DFT results

compound & symmetry & system & method & remark & highest optical phonon frequency at Γ [cm^-1] & measured \\
\hline
SSeW & P-6m2, hexagonal & - & GFN1-xTB (tight binding) & without LO-TO splitting & 439 & SSeW (Janus 2H-type monolayer, P3m1): highest zone-centre phonon = 423 cm⁻¹ (monolayer, 10 K, Raman) \\
La2BiAl3O9 & Cmmm & - & DFT-PBE & without LO-TO splitting & 715 & - \\
Hf3Si2W & C2, monoclinic & - & PET-MAD-S 1.6 (machine-learned potential) & without LO-TO splitting & 405 & - \\
wurtzite AlAs & P63mc & - & PBEsol+D3(BJ) & without LO-TO splitting & 370 & AlAs (zinc blende, F-43m): highest zone-centre phonon = 363 cm⁻¹ (Raman) \\
Li2Na2OSe & R-3m, rhombohedral & - & DFT-PBEsol & without LO-TO splitting & 430 & - \\
AsGa & - & - & GFN1-xTB (tight binding) & without LO-TO splitting & 213 & highest zone-centre phonon = 269.1 cm⁻¹ (polycrystal, 295 K, micro-Raman) \\
NaVO2 & R-3m & +3% biaxial strain in the (001) plane, other dimensions held & SevenNet-l3i5+D3(BJ) (machine-learned potential) & not the ground state; without LO-TO splitting & 493 & - \\
Al3AsP2 & P3m1, trigonal & - & GFN1-xTB (tight binding) & without LO-TO splitting & 414 & - \\
ThHf2O6 & C2/m & - & DFT (r2SCAN) & without LO-TO splitting & 729 & - \\
Ge3Si2Sn & I-4m2, tetragonal & +0.75% biaxial strain in the (001) plane & DFT-PBE & without LO-TO splitting & 373 & - \\
AlGaNi8Y2 & Cmmm, orthorhombic & - & DFT-PBEsol & without LO-TO splitting & 413 & - \\
AuBi2Tl & P4/mmm, tetragonal & - & PET-OMAD-S (machine-learned potential) & without LO-TO splitting & 99 & - \\
ordered Si0.5Ge0.5 & R-3m, rhombohedral & +2% biaxial strain in the (0001) plane, other dimensions held & GFN1-xTB (tight binding) & without LO-TO splitting & 391 & Si0.5Ge0.5 (diamond-type random alloy, Fd-3m): highest zone-centre phonon = 490 cm⁻¹ (film, 300 K, Raman scattering) \\
SnGe2Si3N8 & Pm & +2.4% biaxial strain in the (010) plane, other dimensions held & DFT-PBE & without LO-TO splitting & 960 & - \\
Nb2AsP & Cc & - & MACE-MPA-0 (machine-learned potential) & without LO-TO splitting & 293 & - \\
CdZnSe2 & P63mc & +1.5% biaxial strain in the (0001) plane & PET-OMat-S (machine-learned potential) & without LO-TO splitting & 218 & - \\